HgP₂ in R3m, no. 160 / r²SCAN with spin–orbit coupling / r2SCAN-calculated gap including spin-orbit effects: 0.67 eV
InBa₂SbTe₅ in Pnma, no. 62 / r²SCAN with spin–orbit coupling / r2SCAN-calculated gap including spin-orbit effects: 0.90 eV
NaLaC₂O₆ in Pmc2₁, no. 26 / r²SCAN with spin–orbit coupling / r2SCAN-calculated gap including spin-orbit effects: 4.74 eV
In₂BaP₂ in R-3m, no. 166 / r²SCAN with spin–orbit coupling / r2SCAN-calculated gap including spin-orbit effects: 0.49 eV
RbHB2P2O9 in P21/c / r²SCAN with spin–orbit coupling / r2SCAN-calculated gap including spin-orbit effects: 6.63 eV
TlNaFr₂Cl₆ in Fm-3m, no. 225 / r²SCAN with spin–orbit coupling / r2SCAN-calculated gap including spin-orbit effects: 2.33 eV
KSO₂Br in Pmmn, no. 59 / r²SCAN with spin–orbit coupling / r2SCAN-calculated gap including spin-orbit effects: 1.96 eV
K₅Rb₃Br₈ in R-3m, no. 166 / r²SCAN with spin–orbit coupling / r2SCAN-calculated gap including spin-orbit effects: 4.90 eV
CaNaCl₃ in R-3, no. 148 / r²SCAN with spin–orbit coupling / r2SCAN-calculated gap including spin-orbit effects: 6.35 eV
ScYO₂S in P4mm, no. 99 / r²SCAN with spin–orbit coupling / r2SCAN-calculated gap including spin-orbit effects: 3.57 eV
Zn₄AsPI₂ in I-4, no. 82 / r²SCAN with spin–orbit coupling / r2SCAN-calculated gap including spin-orbit effects: 1.98 eV
C3H5N3O5Sr in Ima2 / r²SCAN with spin–orbit coupling / r2SCAN-calculated gap including spin-orbit effects: 4.97 eV
La₃BS₆ in Cmc2₁, no. 36 / r²SCAN with spin–orbit coupling / r2SCAN-calculated gap including spin-orbit effects: 2.19 eV
C₉H₁₂F₉OP in R3c, no. 161 / r²SCAN with spin–orbit coupling / r2SCAN-calculated gap including spin-orbit effects: 6.45 eV
NaAcOsO6 in P312 / r²SCAN with spin–orbit coupling / r2SCAN-calculated gap including spin-orbit effects: 1.24 eV
orthorhombic bismuth titanate in Aea2, no. 41 / r²SCAN with spin–orbit coupling / r2SCAN-calculated gap including spin-orbit effects: 2.64 eV [measured: band gap 3.33 eV (orthorhombic layered perovskite (Aurivillius), powder, UV-vis diffuse reflectance spectroscopy)]